DFT results

| formula | space group | system | experimental value | functional | remark | result |
|---|---|---|---|---|---|---|
| Ni3GeSi2 | - | (001) film, about 8 Å thick ({101} on the underlying tetragonal axes), with Pt for the outermost Ni | - | PBEsol | - | work function 5.05 eV |
| tetragonal RuIrCuAl(110) slab | #99 | thickness t = 8.1 Å | - | HISS+SOC | - | work function 4.85 eV |
| triclinic Hf<sub>8</sub>CN<sub>5</sub> | #1 | O<sub>N</sub> center (site 4 of 5), 1/10 substitution | - | HSE06 | doubtful: the cells may differ in a second way, such as a distortion that only some of them made, so their differences needn't come from the stated change | density of states N(E) averaged over approximately E<sub>F</sub> ± 0.4 eV 0.329 states/eV per atom |
| monoclinic Ga<sub>2</sub>AsSb(100) slab | #4 | thickness t = 11.4 Å | - | r2SCAN+D3(BJ) | - | specific surface energy 0.44 J/m² |
| Co6Pt2Ni | C2/m | - | - | PET-OMat-S (machine-learned potential) | - | formation energy -0.05 eV/atom |
| tetragonal HfTi<sub>3</sub>P<sub>2</sub> | #107 | - | - | PBEsol | - | frequency of the lowest Γ-point optical mode (negative values denote imaginary frequencies) 135.0 cm⁻¹ |
| cubic Ni<sub>6</sub>In<sub>2</sub>C | #225 | - | - | PBEsol+DMFT | - | largest paramagnetic-state d-shell local moment at long times 0.056 Bohr magnetons; largest instantaneous d-shell magnetic moment 1.012 Bohr magnetons; quasiparticle mass enhancement factor m*/m<sub>b</sub> 1.338 |
| tetragonal Pt<sub>5</sub>AlSn | #123 | neutral v<sub>Al</sub> center, pure-element reservoirs, 28-atom supercell | - | HSE06 | doubtful: it includes the strain energy of another functional's geometry | defect formation energy 5.21 eV |
| beta-Cr<sub>2</sub>N | #162 | - | a = 4.759 Å (hexagonal) | r2SCAN | - | unit cell dimension a 4.740 Å; cell length c 4.381 Å |
| SrIr5Zn7 | C2 | Au substituting for Zn (next to 5 Ir, 1 Sr and 4 Zn), 1 in 14 | - | HSE06 | - | density of states N(E) averaged over approximately E<sub>F</sub> ± 0.4 eV 0.386 states/eV per atom |
| tetragonal Zr<sub>4</sub>NiZn<sub>3</sub> | #123 | Cu<sub>Zn</sub> center (site 2 of 2), 1/12 substitution | - | HSE06 | doubtful: the cells may differ in a second way, such as a distortion that only some of them made, so their differences needn't come from the stated change | ΔE<sub>sub</sub> 0.09 eV |
| Ti5Sn3 | P63/mcm | Ta substituting for Ti (15-fold site), 1 in 20 | - | PBEsol | - | unit cell dimension a 7.978 Å; cell length c 5.364 Å; ⟨d⟩ from the doped site to its 15 NNs 3.171 Å; atomic volume change ΔΩ/Ω<sub>0</sub> -0.166 % |
| monoclinic BeHg<sub>3</sub>Te<sub>3</sub>S | #6 | - | - | r2SCAN | - | average distance from Te to its 4 nearest neighbors 2.751 Å; average distance from S to its 4 nearest neighbors 2.541 Å |
| triclinic GeBiTe<sub>3</sub> | #2 | As<sub>Ge</sub> center, 1/6 substitution | - | PET-OMat-S (machine-learned potential) | - | ΔE<sub>sub</sub> 0.19 eV |
| orthorhombic TaIr<sub>5</sub> | #65 | - | - | HSE12s | - | calculated band gap 0.00 eV |
| orthorhombic V<sub>3</sub>CrMn(001) slab | #63 | thickness t = 8.1 Å | - | LDA | - | work function 4.61 eV |
| tetragonal WMo<sub>9</sub> | #123 | - | - | PBEsol | - | formation energy 0.00 eV/atom |
| EuHgSnS4 | Ama2 | neutral Eu vacancy, 28-atom cell, from the pure elements | - | HSE06 | doubtful: it includes the strain energy of another functional's geometry | defect formation energy 6.30 eV |
| orthorhombic K<sub>2</sub>TlCl<sub>3</sub> | #71 | - | - | rVV10+SOC | doubtful | average electron effective mass 0.74 m₀ |
| orthorhombic BaAg<sub>5</sub>Zn<sub>2</sub> | #71 | - | - | HSE06 | - | calculated band gap 0.00 eV |
| monoclinic FeCr<sub>2</sub>Se<sub>4</sub>(010) slab | #12 | thickness t = 9.0 Å | - | HSE06 | - | calculated band gap 0.58 eV |
| rhombohedral Ag<sub>3</sub>AuSe<sub>2</sub>(10-10) slab | #155 | thickness t = 4.2 Å | bulk Ag3AuSe2 (I4132): band gap = 0.9 eV (powder, diffuse reflectance) | LDA | - | calculated band gap 1.40 eV |
| tetragonal FrInO<sub>2</sub>(110) slab | #122 | thickness t = 20.2 Å | - | vdW-DF-cx | - | calculated band gap 1.34 eV |
| K2LiAlH6 | Fm-3m | neutral Li vacancy, 40-atom cell, from the pure elements | - | MACE-MPA-0 (machine-learned potential) | - | defect formation energy 1.25 eV |
| α-HgS | - | - | a = 4.146, c = 9.494 Å (α, cinnabar) | r2SCAN+D3(BJ) | - | unit cell dimension a 4.185 Å; cell length c 9.562 Å |
| Ba2BiTaO6 | R-3 | - | Ba2BiTaO6 (R-3): band gap = 3.2 eV (film, 40 nm, optical absorption) | DD-RSH-CAM | - | calculated largest energy gap near the Fermi level 4.177 eV; calculated highest occupied to lowest unoccupied eigenvalue gap 4.177 eV |
| monoclinic SrV<sub>3</sub>O<sub>8</sub>(110) slab | #12 | thickness t = 9.3 Å | - | PBEsol | - | specific surface energy 0.96 J/m² |
| orthorhombic Nb<sub>4</sub>Ni(010) slab | #69 | thickness t = 8.6 Å | - | vdW-DF-cx | - | work function 3.85 eV |
| monoclinic Ni<sub>3</sub>Si<sub>4</sub>(010) slab | #12 | thickness t = 9.0 Å | - | r2SCAN | - | specific surface energy 1.81 J/m² |
| hexagonal Sc<sub>3</sub>InN<sub>2</sub> | #194 | P<sub>N</sub> center, P doping level: 25% | - | HSE06 | - | density of states N(E) averaged over approximately E<sub>F</sub> ± 0.4 eV 0.258 states/eV per atom |
| Zr3Nb4N7 | Cm | neutral Zr vacancy (site 2 of 3), 42-atom cell, from the pure elements | - | r2SCAN+SOC | doubtful: it includes the strain energy of another functional's geometry | defect formation energy 2.33 eV |
| rhombohedral InGa<sub>6</sub>P<sub>3</sub>As<sub>4</sub> | #160 | Fe<sub>Ga</sub> center (site 1 of 6), 1/18 substitution | - | BEEF-vdW | doubtful: the moment doesn't fit the electron count, so bands are partly filled on this k-mesh | total spin moment per cell 4.488 Bohr magnetons; highest spin moment of any atom 3.316 Bohr magnetons |